Simulation summary

formula  space group  system  functional  remark  calculated lowest direct bandgap [eV]  experiment
Ga3AlN4  P3m1, no. 156  +1.6% uniaxial strain along [0001], other dimensions held  PBE0@PBE  -  4.121  Ga3AlN4 (alloy, P63mc): band gap 3.95 eV (film, 106 nm, 300 K, spectroscopic ellipsometry)
LaH2F  P6/mmm, no. 191  +1.6% uniaxial strain along [11-20]  HSE06@PBE  -  3.179  -
HfZrTe2Se2  -  two-dimensional structure, +1.6% biaxial strain in its plane  DFT (r2SCAN)  -  0.213  -
In2GaAlO6  Cm, no. 8  +2.4% uniaxial strain along [100]  DFT (r2SCAN)  -  1.981  -
Ba3PbTa2O9  P63/mmc, no. 194  -  HSE06@PBE  -  4.335  -
YSc4InN6  P4mm, no. 99  -  DFT (PBE)  -  0.169  -
BaTiTe2H2  Pmm2, no. 25  -  SCAN  -  0.366  -
BaPbHf2O6  Cm, no. 8  -  DFT (PBEsol)  doubtful: it relaxed to a cell whose proportions differ from the given one's by over 8%  3.873  -
SnGe3Se4  Pm, no. 6  +3.38% shear strain between [010] and [001]  GW (G0W0 from PBE)  -  1.117  -
Cd3ZnTe2Se2  Pm, no. 6  -  DFT (r2SCAN)  -  0.912  -
LuScSi2O7  C2, no. 5  +1.8% shear strain between [010] and [001]  HSEsol  -  6.624  -
magnesium titanium trioxide  C2/m, no. 12  +4.5% biaxial strain in the (001) plane  hybrid DFT (HSE06)  -  4.649  unstrained MgTiO3 (R-3): band gap 3.7 eV (298 K)
Ge2BiSbS5  Cm  -1.5% uniaxial strain along [001]  revTPSS  -  0.467  -
HgZnS2  R3m, no. 160  -  HSE06@PBE  -  1.410  -
PbSiC2  I-42d, no. 122  on the lattice of SnSiC2  MS2  -  1.747  -
quartz (silicon(IV) oxide)  P3221, no. 154  -  HSE06@PBE  -  7.834  SiO2 (P42/mnm): optical gap 8.75 eV (single crystal, 290 K, optical absorption threshold)
Zn2STe  P-4m2  -  GW (G0W0 from LDA)  -  1.682  -
MgCdTe2  R3m, no. 160  -  PBEsol+D3  -  1.482  -
GeSi3O8  Immm, no. 71  -  HSE06@PBE  -  5.869  -
CeOS  -  two-dimensional structure  DFT (PBEsol)  doubtful: the gap is so narrow that the bands may be crossed or inverted  0.054  -
silver indium tungsten oxide  P2/c, no. 13  -  DFT-LDA  -  2.042  AgInW2O8 (P2/c): band gap 3.12 eV (nanostructure, UV-vis diffuse reflectance)
CdAgPO4  Cmcm  -  DFT (PBE)  -  1.620  -
SiGe  P21/m  -  B3LYP  -  1.943  -
GeBi2STe3  -  sheet  DFT-LDA  doubtful: the gap is so narrow that the bands may be crossed or inverted  0.480  -